Crystal, Space group, Case, Method, Remark, Result, experiment
Ba2CuO3, Immm, (001) in-plane biaxial strain of -2.4%, DFT (LDA), -, density of states within about 0.2 eV of the Fermi level 0.120 states/eV per atom, -
Pd6AuCu, P4/mmm, "uniaxially strained by +2.4% along [001], zero transverse strain", DFT-PBEsol, -, "density of states within about 0.2 eV of the Fermi level 1.063 states/eV per atom; energy relative to the unstrained cell 6.159 meV/atom; uniaxial stress, positive in tension 5.462 GPa", -
Al5SiS4, I4/m, at 12 GPa, WC, -, density of states within about 0.2 eV of the Fermi level 0.256 states/eV per atom, -
Sb2Ga2SSe5, P-3m1, -, vdW-DF-cx, -, density of states within about 0.2 eV of the Fermi level 0.162 states/eV per atom, -
Mo5Co3Ni2, Cm, at 10 GPa, DFT-r2SCAN, -, density of states within about 0.2 eV of the Fermi level 1.048 states/eV per atom, -
RuVMo2N2, Amm2, -, DFT (LDA), -, density of states within about 0.2 eV of the Fermi level 0.955 states/eV per atom, -
Hf3S4Te2, P3m1, -, r2SCAN+D3(BJ), -, density of states within about 0.2 eV of the Fermi level 0.191 states/eV per atom, -
BaLuCuAlO5, P4mm, -, DFT-PBEsol, -, density of states within about 0.2 eV of the Fermi level 0.084 states/eV per atom, -
Cu2Ge2PBi3, C2, cell parameters taken from Cu2Sn2PBi3, DFT-PBEsol, -, density of states within about 0.2 eV of the Fermi level 0.250 states/eV per atom, -
IrSi, P21/c, (001) in-plane biaxial strain of +2.4%, DFT-r2SCAN, -, "density of states within about 0.2 eV of the Fermi level 0.079 states/eV per atom; energy relative to the unstrained cell 18.40 meV/atom; mean in-plane stress, positive in tension 8.601 GPa", -
In3BN2P2, P3m1, at 3 GPa, TM, -, density of states within about 0.2 eV of the Fermi level 0.108 states/eV per atom, -
Ca2Pt2In, C2/c, "(100)-plane biaxial strain: +1.5%, cell clamped out of plane", DFT-r2SCAN, -, "density of states within about 0.2 eV of the Fermi level 0.331 states/eV per atom; energy relative to the unstrained cell 5.317 meV/atom; mean in-plane stress, positive in tension 2.409 GPa", -
Ir3AgCu4, Cm, "+1% biaxial strain in the (001) plane, other dimensions held", DFT-HSE06, -, density of states within about 0.2 eV of the Fermi level 0.749 states/eV per atom, -
Ca2IrNi3P4, P-4m2, at 16 GPa, DFT-HSE06, -, density of states within about 0.2 eV of the Fermi level 0.295 states/eV per atom, -
Hf3TiC3N, Amm2, -, BEEF-vdW, -, density of states within about 0.2 eV of the Fermi level 0.198 states/eV per atom, -
MgCdCo2Te4, I-4m2, -, DFT-PBEsol, -, density of states within about 0.2 eV of the Fermi level 0.830 states/eV per atom; spin polarisation near the Fermi level -29.85 %; largest spin moment on one atom 0.502 μB, -
MnGe, Pm-3m, cell parameters taken from MnSi, r2SCAN-L, -, density of states within about 0.2 eV of the Fermi level 0.866 states/eV per atom; mean Fermi velocity 3.199 10⁵ m/s; spin polarisation near the Fermi level -70.91 %; largest spin moment on one atom 0.872 μB, "unstrained MnGe (B20 cubic, P213): ordered moment 1.83 μB (for Mn, 10 K, neutron powder diffraction)"
L12 PuAl3, -, -, DFT-PBEsol, not the ground state; doubtful, density of states within about 0.2 eV of the Fermi level 1.948 states/eV per atom; spin polarisation near the Fermi level 73.82 %; largest spin moment on one atom 4.978 μB, -
Y3HfO, Pm-3m, -, r2SCAN+SOC, -, density of states within about 0.2 eV of the Fermi level 1.154 states/eV per atom, -
VPt, P4/mmm, -, DFT-HSE06, -, density of states within about 0.2 eV of the Fermi level 0.338 states/eV per atom; mean Fermi velocity 8.868 10⁵ m/s, -
AsS, Fm-3m, at 4.5 GPa, DFT (LDA), -, density of states within about 0.2 eV of the Fermi level 0.568 states/eV per atom; mean Fermi velocity 12.42 10⁵ m/s, -
Ru9Ni, P-6m2, -3.6% biaxial strain in the (0001) plane, DFT-HSE06, -, density of states within about 0.2 eV of the Fermi level 0.541 states/eV per atom, -
TiWMoCo, Imm2, -, DFT-r2SCAN, -, density of states within about 0.2 eV of the Fermi level 0.716 states/eV per atom; mean Fermi velocity 4.168 10⁵ m/s; spin polarisation near the Fermi level 22.02 %; largest spin moment on one atom 1.513 μB, -
Ca2Ti2As2OCl2, I4/mmm, (001) in-plane biaxial strain of +1.5%, DFT-r2SCAN, -, density of states within about 0.2 eV of the Fermi level 0.247 states/eV per atom; spin polarisation near the Fermi level 60.51 %; largest spin moment on one atom 0.705 μB, -